DFT results

formula & symmetry & system & functional & result & lab value \\
\hline
trigonal Te & P3121 & - & r²SCAN+D3(BJ) & bulk modulus 23 GPa & bulk modulus 23.02 GPa (hexagonal) \\
La3ScO6 & Cm & - & DFT-LDA & calculated smallest direct gap 3.594 eV & - \\
tetragonal Mg5Se2Te3 & I-4m2, no. 119 & - & PBE0 & calculated band gap 3.57 eV & - \\
hexagonal CoRhAs & P-62m, no. 189 & - & DFT-LDA & density of states within about 0.2 eV of the Fermi level 1.258 states/eV per atom; spin polarisation near the Fermi level -83.48 %; largest spin moment on one atom 0.995 μB & - \\
monoclinic GaAl3N4 & Cm, no. 8 & ε_biax = -0.5% in the (001) plane & DFT (PBE) & hole mass (harmonic mean over directions) 0.690 m_e & - \\
rhombohedral GePb4C5 & R3m, no. 160 & - & rev-vdW-DF2 & density of states within about 0.2 eV of the Fermi level 0.447 states/eV per atom & - \\
orthorhombic Ag2Se & P2_12_12_1, no. 19 & ε_biax = +0.75% in the (001) plane & r2SCAN meta-GGA & volume 20.1 Å³ per atom & unstrained Ag2Se (P212121): volume 19.86 Å³/atom (290 K, diffraction) \\
trigonal Cd2ZnTe3 & P-3m1, no. 164 & - & vdW-DF-cx & density of states within about 0.2 eV of the Fermi level 0.430 states/eV per atom & - \\